Relaxed structures from a DFT study of 2H-WSe2 (P63/mmc) with Re on 3.12% of the W sites (5.0×10²⁰ cm⁻³); bulk layered crystal, periodic array of neutral dopants, at the undoped r2SCAN+rVV10 lattice

They can include metastable forms, forms that only their symmetry keeps from distorting, and reference structures, such as a clean host or a free molecule. Many lattices were held, and may come from another functional.

A doped cell (1 Re, 64 Se and 31 W atoms, net moment 1 μB), relaxed in r2SCAN+rVV10 on the undoped crystal's lattice:
96
Lattice="0 0 13.1509 13.2001 0 0 6.6001 11.4316 0" pbc="T T T"
Se 1.64 0.951 1.621
Se 4.95 0.951 1.622
Se 8.26 0.951 1.621
Se 11.55 1.007 1.581
Se 3.296 3.802 1.617
Se 6.604 3.802 1.617
Se 9.897 3.825 1.621
Se 13.204 3.825 1.621
Se 4.95 6.64 1.612
Se 8.258 6.67 1.602
Se 11.55 6.68 1.622
Se 14.842 6.67 1.602
Se 9.89 9.53 1.618
Se 13.21 9.53 1.618
Se 6.55 9.526 1.664
Se 16.55 9.526 1.664
W 3.293 1.903 3.288
W 6.607 1.903 3.288
W 9.921 1.915 3.288
W 13.179 1.915 3.288
W 4.95 4.748 3.288
W 8.247 4.777 3.288
W 11.55 4.774 3.288
W 14.853 4.777 3.288
W 6.601 7.554 3.288
W 9.892 7.626 3.288
W 13.208 7.626 3.288
W 16.5 7.554 3.288
W 8.243 10.48 3.288
W 11.55 10.478 3.288
W 14.858 10.48 3.288
Re 18.15 10.636 3.288
Se 6.55 9.526 4.912
Se 16.55 9.526 4.912
Se 1.64 0.951 4.955
Se 4.95 0.951 4.953
Se 8.26 0.951 4.955
Se 11.55 1.007 4.994
Se 3.296 3.802 4.958
Se 6.604 3.802 4.958
Se 9.897 3.825 4.954
Se 13.204 3.825 4.954
Se 4.95 6.64 4.964
Se 8.258 6.67 4.974
Se 11.55 6.68 4.954
Se 14.842 6.67 4.974
Se 9.89 9.53 4.957
Se 13.21 9.53 4.957
Se 3.3 1.906 8.194
Se 6.6 1.906 8.194
Se 9.9 1.908 8.194
Se 13.201 1.908 8.194
Se 4.95 4.764 8.194
Se 8.25 4.765 8.194
Se 11.55 4.766 8.194
Se 14.851 4.765 8.194
Se 6.599 7.624 8.194
Se 9.9 7.623 8.194
Se 13.2 7.623 8.194
Se 16.501 7.624 8.194
Se 8.249 10.48 8.193
Se 11.55 10.48 8.195
Se 14.851 10.48 8.193
Se 18.15 10.482 8.194
W 1.65 0.953 9.863
W 4.95 0.954 9.863
W 8.25 0.953 9.863
W 11.55 0.955 9.863
W 3.3 3.811 9.863
W 6.6 3.811 9.863
W 9.9 3.813 9.863
W 13.2 3.813 9.863
W 4.95 6.669 9.863
W 8.25 6.671 9.863
W 11.55 6.671 9.863
W 14.851 6.671 9.863
W 6.599 9.529 9.863
W 9.899 9.528 9.863
W 13.201 9.528 9.863
W 16.501 9.529 9.863
Se 3.3 1.906 11.532
Se 6.6 1.906 11.532
Se 9.9 1.908 11.532
Se 13.201 1.908 11.532
Se 4.95 4.764 11.533
Se 8.25 4.765 11.532
Se 11.55 4.766 11.532
Se 14.851 4.765 11.532
Se 6.599 7.624 11.532
Se 9.9 7.623 11.532
Se 13.2 7.623 11.532
Se 16.501 7.624 11.532
Se 8.249 10.48 11.534
Se 11.55 10.48 11.532
Se 14.851 10.48 11.534
Se 18.15 10.482 11.533

A doped cell (1 Re, 64 Se and 31 W atoms), relaxed in r2SCAN+rVV10 on the undoped crystal's lattice:
96
Lattice="0 0 13.1509 13.2001 0 0 6.6001 11.4316 0" pbc="T T T"
Se 11.55 0.94 1.631
Se 1.651 0.953 1.614
Se 4.95 0.955 1.617
Se 8.249 0.953 1.614
Se 3.302 3.809 1.617
Se 6.598 3.809 1.617
Se 9.901 3.812 1.616
Se 13.199 3.812 1.616
Se 4.95 6.667 1.614
Se 8.251 6.669 1.616
Se 11.55 6.668 1.616
Se 14.849 6.669 1.616
Se 6.589 9.532 1.631
Se 9.9 9.525 1.616
Se 13.2 9.525 1.616
Se 16.511 9.532 1.631
W 3.298 1.904 3.288
W 6.602 1.904 3.288
W 9.894 1.907 3.288
W 13.207 1.907 3.288
W 4.95 4.766 3.288
W 8.249 4.763 3.288
W 11.55 4.764 3.288
W 14.851 4.763 3.288
W 6.599 7.614 3.288
W 9.901 7.621 3.288
W 13.199 7.621 3.288
W 16.501 7.614 3.288
W 8.255 10.484 3.288
W 11.55 10.48 3.288
W 14.845 10.484 3.288
Re 18.15 10.479 3.288
Se 11.55 0.94 4.944
Se 6.589 9.532 4.944
Se 16.511 9.532 4.944
Se 1.651 0.953 4.961
Se 4.95 0.955 4.959
Se 8.249 0.953 4.961
Se 3.302 3.809 4.959
Se 6.598 3.809 4.959
Se 9.901 3.812 4.96
Se 13.199 3.812 4.96
Se 4.95 6.667 4.961
Se 8.251 6.669 4.96
Se 11.55 6.668 4.96
Se 14.849 6.669 4.96
Se 9.9 9.525 4.96
Se 13.2 9.525 4.96
Se 3.3 1.905 8.193
Se 6.6 1.905 8.193
Se 9.901 1.905 8.193
Se 13.199 1.905 8.193
Se 4.95 4.763 8.193
Se 8.25 4.763 8.194
Se 11.55 4.763 8.192
Se 14.85 4.763 8.194
Se 6.6 7.622 8.193
Se 9.9 7.621 8.192
Se 13.2 7.621 8.192
Se 16.5 7.622 8.193
Se 8.25 10.478 8.193
Se 11.55 10.479 8.194
Se 14.85 10.478 8.193
Se 18.15 10.479 8.192
W 1.65 0.952 9.863
W 4.95 0.953 9.863
W 8.25 0.952 9.863
W 11.55 0.951 9.863
W 3.3 3.81 9.863
W 6.6 3.81 9.863
W 9.901 3.811 9.863
W 13.199 3.811 9.863
W 4.95 6.669 9.863
W 8.251 6.669 9.863
W 11.55 6.668 9.863
W 14.849 6.669 9.863
W 6.599 9.527 9.863
W 9.9 9.526 9.863
W 13.2 9.526 9.863
W 16.501 9.527 9.863
Se 3.3 1.905 11.533
Se 6.6 1.905 11.533
Se 9.901 1.905 11.533
Se 13.199 1.905 11.533
Se 4.95 4.763 11.533
Se 8.25 4.763 11.533
Se 11.55 4.763 11.534
Se 14.85 4.763 11.533
Se 6.6 7.622 11.533
Se 9.9 7.621 11.534
Se 13.2 7.621 11.534
Se 16.5 7.622 11.533
Se 8.25 10.478 11.533
Se 11.55 10.479 11.533
Se 14.85 10.478 11.533
Se 18.15 10.479 11.534
